| compound | space group | system | theory | remark | formation energy [eV/atom] | measured |
|---|---|---|---|---|---|---|
| Mg3S2Se | P3m1, trigonal | - | PBEsol | - | -1.34 | - |
| LaZnSn | Ima2, orthorhombic | - | WC | doubtful: it includes the strain energy of another functional's geometry | -0.57 | - |
| molybdenum ditelluride (MoTe2) | Pa-3, cubic | - | SevenNet-l3i5 (machine-learned potential) | doubtful: it includes the strain energy of another functional's geometry | -0.01 | MoTe2 (P21/m): formation enthalpy -84 kJ/mol (powder, 298.15 K, quoted from O'Hare and Hope) |
| MnAg3 | Cmmm, orthorhombic | - | PBE | not the ground state; doubtful: it includes the strain energy of another functional's geometry | 0.22 | - |
| BaSrHfSnO6 | Pmmm, orthorhombic | - | r2SCAN | - | -3.06 | - |
| CaGa2Si2O8 | P-3c1, trigonal | - | revPBE+D3(BJ) | doubtful: it includes the strain energy of another functional's geometry | -2.50 | - |
| Bi6SSe4Te4 | - | sheet | LAK | doubtful: it includes the strain energy of another functional's geometry | -0.25 | - |
| LaYNb2O8 | I-4, tetragonal | - | AM05 | - | -3.28 | - |
| Mg3AsH3 | Pm-3m, cubic | - | PET-OMat-S (machine-learned potential) | - | -0.05 | - |
| Fe2Co3PdNi2 | Pmm2, orthorhombic | - | PET-OMat-S (machine-learned potential) | - | -0.02 | - |
| Ag2TlSe2 | I4/mmm | - | r2SCAN | - | -0.19 | - |
| In4P2BiSb | Cm, monoclinic | - | PBEsol | - | -0.03 | - |
| TlInAsBr | Fmmm, orthorhombic | - | rVV10 | doubtful: it includes the strain energy of another functional's geometry | -0.35 | - |
| inverse Heusler Mn2CoSi | - | - | PBE | - | -0.37 | - |
| Ge5S2Se3 | R-3m | - | PBE | - | -0.20 | - |
| IrNiSi2 | P4mm | - | PBEsol | - | -0.56 | - |
| AuGaSi | F-43m | - | PBE | - | 0.06 | - |
| SRO (SrRuO3) | Cmcm, orthorhombic | - | rSCAN | doubtful: it includes the strain energy of another functional's geometry | -1.99 | - |
| NbTa2C3 | P-3m1, trigonal | - | revPBE | doubtful: it includes the strain energy of another functional's geometry | -0.65 | - |
| CoMo | Pm-3m | - | optB88-vdW | - | 0.26 | - |
| Zr3TiN4 | R-3m, rhombohedral | - | LDA | - | -2.38 | - |
| MgCo4S6 | R-3 | - | PBE | doubtful: it includes the strain energy of another functional's geometry | -0.39 | - |
| WMoN2Br2 | P-6m2, hexagonal | - | SevenNet-l3i5 (machine-learned potential) | doubtful: it includes the strain energy of another functional's geometry | 0.43 | - |
| MoWTe4 | P-6m2, hexagonal | - | rSCAN | doubtful: it includes the strain energy of another functional's geometry | -0.20 | - |
| ScInN2 | P4/mmm, tetragonal | - | r2SCAN | - | -1.00 | - |
| Zr2SiGe | Pmmm, orthorhombic | - | PBEsol | doubtful: it includes the strain energy of another functional's geometry | -0.65 | - |
| D023 TiAl3 | I4/mmm | - | MACE-MPA-0 (machine-learned potential) | - | -0.39 | TiAl3 (γ, I4/mmm): formation enthalpy -142.3 kJ/mol |
| AlB5N4P2 | Cm, monoclinic | - | PBEsol | doubtful: it includes the strain energy of another functional's geometry | -0.47 | - |
| cubic perovskite cesium lead fluoride | - | - | PBEsol | - | -2.48 | - |
| AuSn8Sb | C222, orthorhombic | - | r2SCAN | - | 0.13 | - |
| SnSi2C3 | P3m1, trigonal | - | PBEsol | doubtful: it includes the strain energy of another functional's geometry | 0.22 | - |
| Zr3MoN2 | Imm2, orthorhombic | - | PBEsol | doubtful: it includes the strain energy of another functional's geometry | -1.15 | - |